Computed values

- ScCdGa (P-6m2), on the lattice of ScAgGa: LDA (VWN) density of electronic states g(E) within roughly 0.2 eV on either side of the Fermi level 0.659 states/eV per atom, Fermi-surface average of v_F 4.593 10⁵ m/s
- C11b Cr2Al, +1.6% biaxial strain in the (110) plane: TM atomic volume 12.5 Å³/atom
- Ni2Ga2Si (P-3m1): r2SCAN (remark: without LO-TO splitting) top zone-centre optical mode 340 cm^-1
- aluminium monotelluride (P63/mmc): r2SCAN+D3(BJ) density 4.401 g/cc, average nearest-neighbor distance ⟨d_NN⟩ 2.808 Å, lattice parameter a 4.864 Å, cell length c 5.694 Å, minimum distance from Al to any other atom 2.808 Å
- 3R-tungsten(IV) sulfide (R3m), -2.4% biaxial strain in the (0001) plane: r2SCANh calculated bandgap 1.71 eV; vs observed: unstrained WS2 (3R, R3m): optical gap = 2.07 eV
- La3Y3Bi3Te2Se (Cm): PBEsol density of electronic states g(E) within roughly 0.4 eV on either side of the Fermi level 0.475 states/eV per atom, G_H 32.16 GPa, Hill-averaged Young's modulus 82.27 GPa, highest phonon frequency at q = 0 for the cell used in the calculation 162.8 cm^-1, ΔE_mix vs. R3m LaYBiTe and R3m LaYBiSe 6.540 meV per atom, Poisson's ratio (Voigt–Reuss–Hill average) 0.279
- Ag2HgSnS2Se2 (C2): PBEsol G_H 14.33 GPa, Hill-averaged Young's modulus 39.56 GPa, Poisson's ratio (Voigt–Reuss–Hill average) 0.381, longitudinal sound speed in the polycrystalline material 3.477 km s⁻¹, speed of sound (shear waves, polycrystal) 1.525 km s⁻¹, Debye temperature derived from elastic moduli 174.1 K
- Ca3AlGa2Si2NbO14 (C2), -0.5% uniaxial strain along [100]: PBEsol lowest Γ-point phonon frequency excluding acoustic modes (imaginary reported as negative) 51.46 cm^-1, average high-frequency dielectric constant 3.569, n_avg (long-wavelength limit, mean over directions) 1.889
- rock-salt vanadium(III) nitride: HSE06 atomic volume 8.4 Å³/atom; vs observed: volume = 8.79 Å³/atom (diffraction)
- Mg3TiPd4 (P4/mmm): mBEEF (remark: doubtful) density of electronic states g(E) within roughly 0.2 eV on either side of the Fermi level 0.475 states/eV per atom
- CaAuSi (Pmma): PET-OMAD-S (machine-learned potential) (remark: without LO-TO splitting) top zone-centre optical mode 441 cm^-1
- wurtzite ZnO (P63mc), -3% biaxial strain in the (10-10) plane, other dimensions held: r2SCAN (remark: without LO-TO splitting) top zone-centre optical mode 584 cm^-1; vs observed: ZnO (P63mc): highest zone-centre phonon = 552 cm⁻¹ (the silent B1 mode, at 10 K, by inelastic neutron scattering, on a single crystal)
- NiPt2Te6 (R-3): PET-OMAD-S (machine-learned potential) G_H 30.08 GPa, Hill-averaged Young's modulus 78.63 GPa, highest phonon frequency at q = 0 for the cell used in the calculation 217.5 cm^-1, ΔE_mix vs. P-3m1 PtTe2 and P-3m1 NiTe2 5.743 meV per atom, Poisson's ratio (Voigt–Reuss–Hill average) 0.307, longitudinal sound speed in the polycrystalline material 3.366 km s⁻¹
- Y2NiPtC (P4/mmm): r2SCAN formation enthalpy -0.78 eV per atom
- ordered Zn0.25Cd0.75O (Pmmm): MACE-MPA-0 (machine-learned potential) atomic volume 12.8 Å³/atom
- chalcopyrite AgGaSe2 (I-42d): N12 formation enthalpy -0.41 eV per atom; vs observed: formation enthalpy = -239.4 kJ/mol (298 K, EMF)
- TiIrCuGa (F-43m): PBEsol C44 90.79 GPa, direction-averaged Drude plasma frequency 3.905 eV, ρ × λ (directional average) 10.47 10⁻¹⁶ Ω m², Poisson's ratio (Voigt–Reuss–Hill average) 0.419
- HfSn2S6 (R-3), at 2 GPa: HSE06+D3(BJ) atomic volume 20.9 Å³/atom
- BeCd3SeTe3 (Pmm2): r2SCAN atomic volume 30.1 Å³/atom
- Rb2AuCl (R-3m): SevenNet-l3i5 (machine-learned potential) G_H 5.22 GPa, Hill-averaged Young's modulus 13.81 GPa, C11 19.18 GPa, C12 8.08 GPa, C13 10.95 GPa, C33 18.58 GPa
- SrLaAg2Sn2 (P-3m1): SevenNet-l3i5 (machine-learned potential) C44 15.53 GPa, Poisson's ratio (Voigt–Reuss–Hill average) 0.321, longitudinal sound speed in the polycrystalline material 3.247 km s⁻¹, speed of sound (shear waves, polycrystal) 1.666 km s⁻¹, Debye temperature derived from elastic moduli 182.5 K
- MnW3B8 (Fmmm): r2SCAN (remark: not the ground state) mean separation ⟨d⟩ between tungsten and its 12 closest neighbors 2.396 Å
- Sc2AlN3 (I4/mmm), at 4.5 GPa: GAM atomic volume 10.5 Å³/atom
- rubidium tellurate (I4/mmm): MACE-MPA-0 (machine-learned potential) K_0 55 GPa
- SrAl2C2 (P-3m1), +1.6% biaxial strain in the (0001) plane: r2SCAN lattice parameter a 3.575 Å, cell length c 6.550 Å, density 3.793 g/cc, average nearest-neighbor distance ⟨d_NN⟩ 2.266 Å, shortest center-to-vertex distance in the Al coordination polyhedron 2.118 Å, first-shell Al bond distance (max.) 2.122 Å
- TaNb2Mo (Immm): r2SCAN density 11.09 g/cc, average nearest-neighbor distance ⟨d_NN⟩ 2.775 Å, lattice parameter a 3.246 Å, lattice constant b 4.565 Å, cell length c 9.353 Å, ⟨d_NN⟩ (Ta site, 14-fold coordination) 3.014 Å
- Ba2MgSeO6 (Fm-3m): PBEsol electron band mass 0.29 mₑ
- SnMoS3Te (P3m1): BEEF-vdW formation enthalpy -0.39 eV per atom
- Mg2CdSe2Te (Cmc21), -3% uniaxial strain along [100], other dimensions held: HSE06 calculated minimum vertical band gap 2.785 eV
- barium zirconium oxide (I4/mcm), +3% biaxial strain in the (001) plane: r2SCAN atomic volume 15.5 Å³/atom; vs observed: unstrained BaZrO3 (Pm-3m): volume = 14.73 Å³/atom (diffraction)
- C6N6O3 (P63/m), at 4 GPa: rVV10 atomic volume 10.9 Å³/atom
- Cs2H2SSe (Pm), on the lattice of Rb2H2SSe: WC calculated bandgap 2.94 eV